{"formula": "Cr5W", "sg": "P-1", "xc": "LAK", "theoretical bandgap energy [eV]": 0.0}
{"formula": "Al4Nb2Zr", "sg": "I4/mmm", "xc": "BEEF-vdW", "theoretical bandgap energy [eV]": 0.0}
{"formula": "YbB12", "sg": "Fm-3m", "case": "(001) face, 11.2 Å film", "xc": "r2SCAN+SOC", "theoretical bandgap energy [eV]": 0.0, "lab value": "bulk YbB12 (Fm-3m): optical gap 0.03 eV (approximate, low-temperature Kondo semiconducting state, optical conductivity)"}
{"formula": "InMg2NaSe4", "sg": "I-42m", "xc": "HSE06", "theoretical bandgap energy [eV]": 3.0}
{"formula": "Ga2NbV2", "sg": "P4/mbm", "xc": "PBEsol", "theoretical bandgap energy [eV]": 0.0}
{"formula": "AuPtScMg", "sg": "F-43m", "case": "(110) face, 11.5 Å film", "xc": "HSE06", "theoretical bandgap energy [eV]": 0.0}
{"formula": "Au2RbAsS4", "sg": "I222", "case": "(100) face, 9.3 Å film", "xc": "TPSS", "theoretical bandgap energy [eV]": 1.4}
{"formula": "Sb4Se3Te3", "sg": "Cm", "xc": "HSE06@PBE", "remark": "doubtful: a single step from semilocal orbitals may not be sound here", "theoretical bandgap energy [eV]": 0.2, "lab value": "Sb2Se1.5Te1.5 (alloy): optical gap 0.09 eV (optical properties)"}
{"formula": "PdCoZr4", "sg": "P4/mcc", "case": "(101) face, 6.2 Å film", "xc": "HSE12", "theoretical bandgap energy [eV]": 0.0}
{"formula": "Hg2Cd2MgSe5", "sg": "I-4m2", "case": "(100) face, 6.5 Å film", "xc": "HSE06", "theoretical bandgap energy [eV]": 1.8}
{"formula": "chalcopyrite AlLiTe2", "case": "(110) face, 20.2 Å film", "xc": "HISS", "theoretical bandgap energy [eV]": 3.2}
{"formula": "WSSe", "sg": "Pmma", "case": "sheet, 1 layer", "xc": "HSE06+D3(BJ)", "theoretical bandgap energy [eV]": 2.1, "lab value": "WSSe (P3m1): optical gap 1.84 eV (film, 1 layer, photoluminescence band centre)"}
{"formula": "Cd3SnTeSe3", "sg": "Fmm2", "xc": "HSE06", "theoretical bandgap energy [eV]": 0.0}
{"formula": "PtSnTi2Se8", "sg": "C2/m", "case": "isolated sheet, 2 layers", "xc": "HISS", "theoretical bandgap energy [eV]": 0.9}
{"formula": "Al6CoRuFe4", "sg": "Cmmm", "xc": "r2SCAN+rVV10", "theoretical bandgap energy [eV]": 0.0}
{"formula": "Ga3Tl2Mg3", "sg": "C2/m", "xc": "vdW-DF2", "theoretical bandgap energy [eV]": 0.0}
{"formula": "Mg2Sn2GeO8", "sg": "C2/m", "xc": "HSE06", "theoretical bandgap energy [eV]": 4.1}
{"formula": "Ru5V4Zr", "sg": "P4/mmm", "case": "(110) face, 4.2 Å film", "xc": "GAM", "theoretical bandgap energy [eV]": 0.0}
{"formula": "V10Mn", "sg": "C2/m", "case": "(001) surface, 14.6 Å film", "xc": "r2SCAN+rVV10", "theoretical bandgap energy [eV]": 0.0}
{"formula": "Ti4SiC2As", "sg": "P-6m2", "xc": "vdW-DF3-opt1", "theoretical bandgap energy [eV]": 0.0}
{"formula": "ZnMg2O3", "case": "(001)-oriented slab, about 13 Å thick ({100} on the underlying cubic axes), with Cu for the outermost Zn", "xc": "HSE06", "theoretical bandgap energy [eV]": 0.0}
{"formula": "InPd2Sr", "sg": "P6_3/mmc", "case": "(10-10) face, 4.0 Å film", "xc": "HSE06", "theoretical bandgap energy [eV]": 0.0}
{"formula": "Mg2YPd", "sg": "Cmcm", "case": "(001) surface, 16.5 Å film", "xc": "r²SCAN", "theoretical bandgap energy [eV]": 0.0}
{"formula": "Mn2MgCl6", "sg": "C2/m", "xc": "r2SCAN+rVV10", "remark": "not the ground state", "theoretical bandgap energy [eV]": 2.9}